DFT results

compound, space group, system, method, remark, atomic volume [Å³ per atom], experiment
Al4HfTiO10, "Amm2, #38", -2.4% biaxial strain in the (001) plane, MACE-MPA-0+D3(BJ) (machine-learned potential), -, 10.3, -
cubic magnesium stannide, -, -, r²SCAN, -, 25.7, volume 25.73 Å³/atom (diffraction)
CsNa7Fe2O6, "C2/m, #12", -, PBE+U, -, 17.0, -
AlB3N4, Imm2, -, optB88-vdW, -, 10.5, -
alpha-gallium phosphate, -, -, PBE+D3, -, 12.9, "volume 12.74 Å³/atom (293 K, diffraction)"
NaCoZr2F11, C2/m, +1% uniaxial strain along [010], GGA-PBEsol, -, 14.2, "unstrained NaCoZr2F11 (C2/m): volume 13.98 Å³/atom (293 K, diffraction)"
SrSnF4, "R-3m, #166", -, GGA-PBE, -, 17.2, -
face-centered cubic aluminum, -, started as fcc, PET-OMat-S (machine-learned potential), -, 16.4, volume 16.41 Å³/atom (diffraction)
Hf5ZrN6, "P-6m2, #187", -, LAK, -, 11.9, -
CoNi3Si8, R-3m, -, DFT-LDA, -, 12.6, -
HfZr2Ti2O10, R-3m, -, GGA-PBE, -, 10.4, -
LiHP2O6, R32, -, PBE+D3, -, 6.9, -
GeIn2Sb2Te7, "P3m1, #156", -, rev-vdW-DF2, -, 31.0, -
GaAl2P3, C222, -2% biaxial strain in the (010) plane, PET-MAD-S 1.6+D3(BJ) (machine-learned potential), -, 19.7, -
titanium diselenide (TiSe2), "Pa-3, #205", at 2 GPa, PBE+D3(BJ), -, 19.9, TiSe2 (P-3m1) at ambient pressure: volume 21.80 Å³/atom (diffraction)
ordered LiCl0.5Br0.5, "P3m1, #156", -, optB88-vdW, -, 22.7, -
MgSn5O6, "P3m1, #156", -, MACE-MPA-0 (machine-learned potential), doubtful: it relaxed to a cell whose proportions differ from the given one's by over 8%, 23.2, -
ordered Cd0.5Hg0.5Te, "P-4m2, #115", -, PET-MAD-S 1.6 (machine-learned potential), -, 35.4, -
lanthanum yttrium oxide (LaYO3), "P3m1, #156", +3% biaxial strain in the (10-10) plane, r²SCAN, -, 15.4, -
W3Mo, Pm-3m, -, r²SCAN, -, 16.2, -
GaAl2SbAs2, I-4m2, at 6 GPa, SevenNet-l3i5 (machine-learned potential), -, 23.9, -
ZrSiC2, P3m1, P3m1 order with 25% unlike pairs, GGA-PBE, -, 13.4, -
YCo3Pd2, P6322, -, GGA-PBE, -, 15.2, -
SiO2, I4/mmm, -3% uniaxial strain along [100], PET-OMAD-S (machine-learned potential), -, 17.4, unstrained SiO2 (P3121): volume 12.58 Å³/atom (diffraction)
ordered PbS0.5Se0.5, "P4/mmm, #123", -, TPSS, -, 28.1, -
B3 zinc oxide, -, -, GGA-PBEsol, -, 11.8, "ZnO (P63mc): volume 11.90 Å³/atom (298 K, diffraction)"
Ge4SSe2Te, "Pm, #6", +3% uniaxial strain along [001], rev-vdW-DF2, -, 24.6, -
ZrGe2SiO8, "P3, #143", -, GGA-PBEsol, -, 19.4, -
L21 TiCo2Mn, -, -, GGA-PBE, -, 12.4, -
KLi6BiO6, "R-3m, #166", -, PET-OMAD-S+D3(BJ) (machine-learned potential), -, 10.2, "volume 10.65 Å³/atom (293 K, diffraction)"
BaSb2, "P2_1/m, #11", +1.5% biaxial strain in the (001) plane, r²SCAN, -, 36.7, -
4H-silicon carbide, -, -, GGA-PBE, -, 10.5, "SiC (27-layer polytype, R3m): volume 10.34 Å³/atom (diffraction)"